compound & symmetry & case & functional & remark & result & experiment \\
\hline
Sc$_2$In$_2$YN$_5$ & R3m, No. 160 & - & LDA & doubtful: it includes the strain energy of another functional's geometry & enthalpy of formation -1.32 eV per atom & - \\
ordered In$_{0.75}$Ga$_{0.25}$Sb & Pmm2, No. 25 & - & PET-MAD-S 1.6 (machine-learned potential) & - & elastic Debye temperature θ$_D$ 206.8 K & - \\
In$_2$AlP$_2$As & P3m1, No. 156 & - & PET-MAD-S 1.6 (machine-learned potential) & - & wavenumber of the lowest-lying optical phonon at the Brillouin zone centre (negative if imaginary) 50.50 cm^-1; mean phonon thermal conductivity κ$_{ph}$ at a temperature of 300 K 32.65 W/(m K); lattice thermal conductivity κ$_⊥$ (normal to c) at room temperature 35.98 W/(m K); lattice contribution to the c-axis thermal conductivity at room temperature 25.99 W/(m K); mean phonon thermal conductivity κ$_{ph}$ at room temperature, excluding phonon-isotope scattering 32.74 W/(m K) & - \\
mercury peroxide (HgO$_2$) & Pa$\bar{3}$, No. 205 & pressure: 5 GPa & HSE06 & doubtful & theoretical minimum direct band gap 1.011 eV & - \\
Mg$_3$VO$_4$ & Cmmm, No. 65 & - & r2SCAN+SOC & not the ground state & net magnetic moment μ 0.38 μ_B/atom & - \\
CeHg & Pm$\bar{3}$m, No. 221 & - & HSE06 & - & DOS within ~0.4 eV of E$_F$ 0.736 states/eV per atom; electron spin polarization in an energy window around E$_F$ 22.87 %; maximum local spin moment 1.179 μB & - \\
SrBaNI & P6$_3$mc, No. 186 & - & r²SCAN & - & theoretical minimum direct band gap 1.952 eV & - \\
InGa$_2$Al$_3$As$_6$ & P3m1, No. 156 & - & HSE06 & without LO-TO splitting & highest Γ-point phonon frequency 384 cm^-1 & - \\
diyttrium carbide electride & R$\bar{3}$m, No. 166 & ε$_{biax}$ = -0.8% in the (0001) plane & HSE12s & - & theoretical VBM–CBM gap 0.00 eV & unstrained Y2C (R-3m): band gap = 0 eV (metallic, no gap) \\
Al4N3Sb & Pmm2 & - & vdW-DF3-opt2 & - & DOS within ~0.2 eV of E$_F$ 0.129 states/eV per atom & - \\
SiO2 & Ibam & -3.6% biaxial strain in the (010) plane & GGA-PBEsol & - & V/N 12.6 Å³ per atom & unstrained SiO2 (P3221): volume = 12.55 Å³/atom (diffraction) \\
CaIn$_2$P$_2$ & R$\bar{3}$m, No. 166 & - & PET-OMAD-S (machine-learned potential) & - & stiffness matrix element C44 28.85 GPa; Voigt-Reuss-Hill Poisson ratio ν$_{VRH}$ 0.250; longitudinal sound speed in the polycrystalline material 4.714 km s⁻¹; polycrystalline transverse sound velocity 2.722 km s⁻¹; elastic Debye temperature θ$_D$ 311.0 K & - \\
Ba$_2$CaF$_6$ & Immm, No. 71 & - & GGA-PBEsol & - & V/N 17.2 Å³ per atom & - \\
Ba$_4$Cu$_2$Sb$_3$P & Cm, No. 8 & - & r²SCAN & - & enthalpy of formation -0.91 eV per atom & - \\
La$_2$Ag$_4$ZnIn$_3$ & Amm2, No. 38 & - & GGA-PBEsol & - & wavenumber of the lowest-lying optical phonon at the Brillouin zone centre (negative if imaginary) 17.45 cm^-1 & - \\
Cu$_3$AgIn & Cm, No. 8 & - & GGA-PBEsol & - & DOS within ~0.2 eV of E$_F$ 0.281 states/eV per atom & - \\